Simulation summary

Q: What does DFT-HSE06 give for BiCs4SbCl12 (R-3m, rhombohedral)?
A: The computed energy gap is 1.05 eV.

Task: estimate the DFT-r2SCAN result for rhombohedral Ni3S2.
Answer: relative surplus of electronic states immediately below the Fermi energy over those immediately above 3 % and density of states on the low-DOS side of the Fermi energy 0.38 per eV per atom

Task: estimate the DFT-PBE result for CrSO4 (C2/c, monoclinic).
Answer: formation enthalpy -1.35 eV/atom

Q: What does r²SCAN+rVV10 give for RhOCl2 (P4_2/mcm, tetragonal)?
A: The spin polarisation of the current along its most favourable direction is 99 %, the largest altermagnetic band splitting is 0.89 eV, the average altermagnetic (AM) splitting of opposite-spin bands is 0.182 eV and the energy of the lowest non-altermagnetic order relative to the lowest altermagnetic order is 0.0 meV per magnetic atom.

Q: What does DFT-HSE06 give for SrIn2S4 (Cmcm)?
A: The computed minimum direct band gap is 1.88 eV.

Task: estimate the r²SCAN+rVV10 result for Sr3Co2O7H2 (P-1, triclinic).
Answer: V/N 11.7 Å³ per atom

Q: What does DFT-HSE06 give for Li2ZnC2O6 (P1, triclinic)?
A: The formation enthalpy is -1.74 eV/atom.

Q: What does DFT-HSE06 give for ZrAl3MgN5 (R3m, rhombohedral)?
A: The computed minimum direct band gap is 3.37 eV.

Q: What does DFT-r2SCAN give for orthorhombic RbClO4?
A: The mass density is 3.07 g cm⁻³, the ΔE vs. competing phases is 18 meV atom⁻¹ and the cohesive energy is 2.98 eV/atom.
Measurements on it find a density of 3.01 g/cm³.

Q: What does TASK give for YOF (I-4m2, tetragonal)?
A: The computed energy gap is 6.50 eV.
When YOF (R-3m) is measured, the band gap is 7.2 eV (powder).

Q: What does r²SCAN+rVV10 give for Sr2CaBr6 (Pbcn)?
A: The mass density is 3.64 g cm⁻³ and the cohesive energy is 4.00 eV/atom.

Task: estimate the DFT-r2SCAN result for Sn2KTe3 (P-3m1, trigonal).
Answer: V/N 34.2 Å³ per atom

Task: estimate the DFT-r2SCAN result for Ga3Sc2 (Fdd2, orthorhombic).
Answer: magnetic moment per atom 0.00 μB/atom

Q: What does DFT-r2SCAN give for Hg7F13 (P4/mmm)?
A: The V/N is 14.5 Å³ per atom.

Task: estimate the r²SCAN+U result for MnB2O4 (I-4).
Answer: magnetic moment per atom 0.00 μB/atom

Task: estimate the DFT-PBE result for LuPbCsF6 (Pc, monoclinic).
Answer: mass density 5.40 g cm⁻³ and cohesive energy 4.83 eV/atom